Calculated properties

## Cs3FeF5 (space group P4/mmm, no. 123)
r2SCAN+U results
calculated density: 4.78 g cm⁻³
energy relative to competing phases: 5 meV atom⁻¹

## cryolite-type Na3NiF6
r2SCAN+U results
remark: the magnetic order is undecided
net magnetization: 0.1 μB/atom

## ordered AuIn0.5Ga0.5 (space group P63/mmc, no. 194)
r2SCAN results
bulk modulus B: 83 GPa

## SrRu2O6 (space group P-31m, no. 162)
HSE06 results
maximum local moment m_max: 1.56 μ_B
magnetic polarization J: 0.00 T
energetic preference for ferromagnetism over the lowest-lying alternative ordering: -128 meV per magnetic atom
lab value: ordered moment 1.3 μB (for Ru)

## TiNbN3 (space group Cmcm, no. 63)
r2SCAN results
net magnetization: 0.0 μB/atom

## Ba2CaMoO6 (space group Fm-3m, no. 225)
r2SCAN+rVV10 results
V/N: 15 Å³/atom
lab value: volume 14.71 Å³/atom (diffraction)

## LaOF (space group F-43m, no. 216)
HSE06 results
computed Eg^dir: 4.60 eV

## Mn3O(CN2)2 (space group P-3m1)
PBE+U results
static dielectric constant κ: 18

## zinc-blende SrO (space group F-43m)
PBE results
V/N: 22 Å³/atom
lab value: SrO (Fm-3m): volume 14.99 Å³/atom (diffraction)

## Ba2Ge (space group Pnma, no. 62)
r2SCAN+rVV10 results
E_form: -0.7 eV per atom

## NaTbO2 (space group I41/amd)
HSE06 results
V/N: 14 Å³/atom

## RbCuZrS3 (space group Cmcm, no. 63)
DD-r2SCANH with spin-orbit coupling results
DD-r2SCANH minimum direct gap minus fundamental gap: 0.00 eV